Simulation summary

[r2SCAN+D3(BJ)] Al5N3O3 (Pmm2): mean atomic volume = 11 Å^3/atom
[vdW-DF-C09] orthorhombic ordered Sr2Zn0.5Cd0.5 (Cmmm): theoretical energy band gap = 0.0 eV
[DFT (PBEsol)] YScGa (P4/nmm) (remark: without LO-TO splitting): highest phonon wavenumber at q = 0 (without LO–TO splitting) = 244 cm^-1
[optB88-vdW] tetragonal Sn4Ni (I4/mmm), (001) plane strained biaxially by -2.4% (remark: doubtful): E(ε) − E(0) = 13.18 meV per atom
[r2SCAN meta-GGA] KSrAs (F-43m): calculated density = 3.084 g/cm3, average nearest-neighbor distance = 3.279 Å, lattice parameter a = 7.573 Å, average distance from the As site to its 8 nearest neighbors = 3.279 Å
[DFT (PBEsol)] orthorhombic Ni8V3Nb (Immm), (001) plane strained biaxially by -0.5%: lowest zone-center optical phonon frequency (negative if imaginary) = -69.08 cm^-1
[r2SCAN meta-GGA] rhombohedral Ge3Pb5 (R3m): mean atomic volume = 34 Å^3/atom
[mBEEF] rhombohedral Y2TeH4 (R-3m): formation energy per atom = -0.9 eV/atom
[PET-OMat-S+D3(BJ) (machine-learned potential)] rhombohedral ordered In0.75Ga0.25Se0.5S0.5 (R3m), at a pressure of 6 GPa: mean atomic volume = 23 Å^3/atom
[HSE06 hybrid DFT] cubic WLaF6 (Fm-3m) (remark: doubtful: the result may have an error that comes from the set-up or the analysis): lowest zone-center optical phonon frequency (negative if imaginary) = -1494 cm^-1
[r2SCAN+rVV10] SrCaHf2O6 (Pmc21): conduction-band effective mass = 0.74 m0
[DFT (PBEsol)] tetragonal HgPb3S4 (P4/mmm): density of states within about 0.2 eV of the Fermi energy = 0.098 states/eV per atom, Hill shear modulus = 27.52 GPa, Hill Young's modulus E_H = 71.69 GPa, elastic modulus C11 = 91.77 GPa, elastic modulus C12 = 55.02 GPa, elastic modulus C13 = 28.45 GPa
[r2SCAN meta-GGA] Al4SiC4 (P63mc), +2% uniaxial strain along [1-100]: mean atomic volume = 11 Å^3/atom [experiment: unstrained Al4SiC4 (P63mc): volume = 11.20 Å³/atom (298 K, diffraction)]
[r2SCAN meta-GGA] cubic GaCoFeV (F-43m), (001) plane strained biaxially by -1.6% (remark: without LO-TO splitting): highest phonon wavenumber at q = 0 (without LO–TO splitting) = 263 cm^-1
[optB86b-vdW] rhombohedral Ge2Pb7C (R3m): formation energy per atom = 0.7 eV/atom
[DFT (PBEsol)] monoclinic YAcRb2Se4 (P2/m): polycrystalline shear wave velocity = 2.006 km s⁻¹, Debye characteristic temperature from elastic data = 207.9 K